DFT results

At the DFT-PBEsol level, AsGa3Te3 (space group R3m, no. 160) (at 3 GPa) shows a cell volume per atom of 23.6 Å3/atom.

At the DFT-PBEsol level, CaF2 (space group Fm-3m, no. 225) (+1.5% biaxial strain in the (110) plane) shows a cell volume per atom of 13.5 Å3/atom. In the lab, unstrained CaF2 (Fm-3m) shows a volume of 13.58 Å³/atom (diffraction).

At the hybrid DFT (HSE06) level, BeCd6S3Te4 (space group R3m, no. 160) (at 8 GPa) shows a cell volume per atom of 25.6 Å3/atom.

According to DFT (r2SCAN), double perovskite CrNbO6Sr2 (spins alternating (001) planes) has a cell volume per atom of 12.3 Å3/atom.